Simulation summary

trigonal Sc4V2O9 (space group P-3c1); r2SCAN+U; largest atomic moment: 1.52 μB; magnetisation: 0.00 T; lead of parallel spins over the best other order: -7.5 meV per magnetic atom
Co2MnGe (space group Pmn21); r²SCAN; largest atomic moment: 3.47 μB; magnetisation: 1.61 T; size of the spin polarisation at Fermi level: 29 % [measured: Co2MnGe (Fm-3m): ordered moment = 3.61 μB (for Mn, spin moment, neutron scattering), saturation magnetisation = 1.307 T (bulk)]
Mn3FeS6 (space group R-3); r²SCAN; largest atomic moment: 3.88 μB; magnetisation: 0.46 T; size of the spin polarisation at Fermi level: 100 %; lead of parallel spins over the best other order: -157 meV per magnetic atom
cubic FeRh2Cd (space group Fm-3m); r²SCAN; largest atomic moment: 3.45 μB; magnetisation: 0.90 T; size of the spin polarisation at Fermi level: 43 %; lead of parallel spins over the best other order: 227 meV per magnetic atom
orthorhombic La12Co5In (space group Immm); r²SCAN; largest atomic moment: 1.56 μB; magnetisation: 0.02 T; size of the spin polarisation at Fermi level: 3 %
rhombohedral CaMn2SnO6 (space group R3); r2SCAN+U; largest atomic moment: 4.07 μB; magnetisation: 0.80 T; lead of parallel spins over the best other order: 31 meV per magnetic atom
orthorhombic Sr2Fe4GeP3 (space group Amm2); r²SCAN; largest atomic moment: 2.47 μB; magnetisation: 0.00 T; size of the spin polarisation at Fermi level: 0.00 %; lead of parallel spins over the best other order: -133 meV per magnetic atom
orthorhombic ZrCuAl (space group Imma); r²SCAN; largest atomic moment: 0.60 μB; magnetisation: 0.25 T; size of the spin polarisation at Fermi level: 3 %; lead of parallel spins over the best other order: 28 meV per magnetic atom
triclinic Li3MnNb4O12 (space group P1); r²SCAN; largest atomic moment: 4.03 μB; magnetisation: 0.22 T; size of the spin polarisation at Fermi level: 68 %; lead of parallel spins over the best other order: 5 meV per magnetic atom
tetragonal Sc3MgCo2 (space group P4/mmm); r²SCAN; largest atomic moment: 1.32 μB; magnetisation: 0.11 T; size of the spin polarisation at Fermi level: 86 %; lead of parallel spins over the best other order: 12 meV per magnetic atom
monoclinic ThFeAl (space group C2/m); r²SCAN (remark: the magnetic order is undecided); largest atomic moment: 1.38 μB; magnetisation: 0.00 T; size of the spin polarisation at Fermi level: 0.00 %; lead of parallel spins over the best other order: -2 meV per magnetic atom
cubic Ni6AlGe (space group Fm-3m); r²SCAN; largest atomic moment: 0.25 μB; magnetisation: 0.16 T; size of the spin polarisation at Fermi level: 67 %; lead of parallel spins over the best other order: 11 meV per magnetic atom
orthorhombic Mn8Ge (space group Fmmm); r²SCAN (remark: the magnetic order is undecided); largest atomic moment: 3.80 μB; magnetisation: 0.00 T; size of the spin polarisation at Fermi level: 0.00 %
Sr2GdRuO6 (space group P21/c); r²SCAN; largest atomic moment: 6.82 μB; magnetisation: 0.00 T; lead of parallel spins over the best other order: -34 meV per magnetic atom
monoclinic CaLaFeWO6 (space group Pc); r2SCAN+U; largest atomic moment: 3.41 μB; magnetisation: 0.28 T; lead of parallel spins over the best other order: -41 meV per magnetic atom
tetragonal Eu2AgGa7 (space group P-4m2); r²SCAN (remark: the magnetic order is undecided); largest atomic moment: 6.83 μB; magnetisation: 0.00 T; size of the spin polarisation at Fermi level: 0.00 %; lead of parallel spins over the best other order: -2 meV per magnetic atom
Fe2Al3 (space group I4/mmm); r²SCAN; largest atomic moment: 1.23 μB; magnetisation: 0.00 T; size of the spin polarisation at Fermi level: 0.00 %; lead of parallel spins over the best other order: -38 meV per magnetic atom
tetragonal Sr2ZnReO6 (space group I4/m); r²SCAN; largest atomic moment: 0.45 μB; magnetisation: 0.09 T; size of the spin polarisation at Fermi level: 100 %; lead of parallel spins over the best other order: 5 meV per magnetic atom
tetragonal TaNi9Sb2 (space group P4/mmm); r²SCAN (remark: the magnetic order is undecided); largest atomic moment: 0.38 μB; magnetisation: 0.00 T; size of the spin polarisation at Fermi level: 0.00 %; lead of parallel spins over the best other order: 0.0 meV per magnetic atom
tetragonal Fe8Ga (space group I4/mmm); r²SCAN; largest atomic moment: 2.78 μB; magnetisation: 2.26 T; size of the spin polarisation at Fermi level: 41 %; lead of parallel spins over the best other order: 219 meV per magnetic atom
tetragonal CaFe4B4 (space group P42/n); r²SCAN; largest atomic moment: 1.82 μB; magnetisation: 0.00 T; size of the spin polarisation at Fermi level: 0.00 %; lead of parallel spins over the best other order: -98.7 meV per magnetic atom
rhombohedral Mn2FeTaO6 (space group R3); HSE; largest atomic moment: 4.18 μB; magnetisation: 0.00 T; lead of parallel spins over the best other order: -63 meV per magnetic atom
L21 Co2FeSi; r²SCAN; largest atomic moment: 3.10 μB; magnetisation: 1.588 T; size of the spin polarisation at Fermi level: 70 % [measured: ordered moment = 2.6 μB (L2_1 full Heusler, for Fe, 300 K, XMCD at L2), saturation magnetisation = 1.508 T (L21)]
orthorhombic titanium monoselenide (space group Pnma); r²SCAN; largest atomic moment: 0.29 μB; magnetisation: 0.00 T; size of the spin polarisation at Fermi level: 0.00 %; lead of parallel spins over the best other order: -5 meV per magnetic atom